Computed values

FeGa3 (P42/mnm, tetragonal) | vdW-DF2 | E_f: -0.08 eV/atom [experiment: formation enthalpy -99.2 kJ/mol (powder, 298 K, direct synthesis calorimetry)]
CuFeSe2 (P-42m, tetragonal) | r2SCANh | V/N: 22.0 Å^3/atom [experiment: CuFeSe2 (P-42c): volume 21.12 Å³/atom (diffraction)]
green phase BaGd2CuO5 | revPBE | high-frequency dielectric constant: 6.46
B4C (Cm, monoclinic) | r2SCAN+D3 (remark: of the electrons alone, at long wavelengths) | index of refraction (n): 2.60 | optical birefringence: 0.0382 [experiment: B4C (R-3m): refractive index 3.19 (at 18500 nm)]